Calculated properties

Compound	Space group	Case	experiment	Functional	Result
Sn2Ge3SiN8	C2	+1.2% biaxial strain in the (001) plane	-	PBE+D3	mean electron mass 0.17 m_e
wurtzite carborundum	-	+2% equibiaxial strain in (11-20)	unstrained SiC (P63mc): volume = 10.34 Å³/atom (diffraction)	GFN1-xTB (tight binding)	volume 11.7 Å³/atom
SnRbCsI6	F-43m, #216	-	-	MACE-MPA-0 (machine-learned potential)	volume 47.2 Å³/atom
Ta2WCN2	P-6m2	-	-	WC	density of states within about 0.2 eV of the Fermi level 0.272 states/eV per atom